r2SCAN+rVV10 run on Cr2InAs3 (chromium indium arsenide) (R3m, rhombohedral) finished: mean atomic volume = 20.1 Å3/atom
HSE run on Cu3ZnBeO5 (copper zinc beryllium oxide) (P4_2mc, tetragonal) finished: mean atomic volume = 10.2 Å3/atom
r2SCAN+U run on Ca3Mn2O14Si4 (C2/c, monoclinic) finished: mean atomic volume = 11.8 Å3/atom
r²SCAN run on ordered Sn0.25Ge0.25Si0.5 (P-1, triclinic) finished: mean atomic volume = 24.4 Å3/atom
r2SCAN+U run on Zn3FeO4 (zinc iron oxide) (Cm, monoclinic) finished: mean atomic volume = 12.0 Å3/atom
r²SCAN run on GdZrO4 (Pbam) finished: mean atomic volume = 11.8 Å3/atom
r2SCAN+rVV10 run on Ni2ZrS4 (nickel zirconium sulfide) (P4_122, tetragonal) finished: mean atomic volume = 17.9 Å3/atom
r²SCAN run on ScBeP (P63/mmc) finished: mean atomic volume = 13.7 Å3/atom
r²SCAN run on Mn5Al8 (I-43m) finished: mean atomic volume = 14.2 Å3/atom
r²SCAN run on Cs2BeMoO4 (cesium beryllium molybdenum oxide) (I-4, tetragonal) finished: mean atomic volume = 17.0 Å3/atom
r²SCAN run on Na2MgMn2P2F2 (P-3m1) finished: mean atomic volume = 17.1 Å3/atom
r²SCAN run on barium nitride (Ba3N2) (C2/m, monoclinic) finished: mean atomic volume = 32.0 Å3/atom
r²SCAN run on LaRhSb (lanthanum rhodium antimonide) (Pnma, orthorhombic) finished: mean atomic volume = 23.5 Å3/atom
r2SCAN+U run on BiFe2O6Sb (Cm, monoclinic) finished: mean atomic volume = 13.5 Å3/atom
r²SCAN run on Mn2Au3Si (manganese gold silicide) (P2_1/m, monoclinic) finished: mean atomic volume = 16.9 Å3/atom
r2SCAN+U run on Co2As2O7 (P1) finished: mean atomic volume = 12.1 Å3/atom; vs experiment: Co2As2O7 (P-1): volume 11.81 Å³/atom (295 K, diffraction)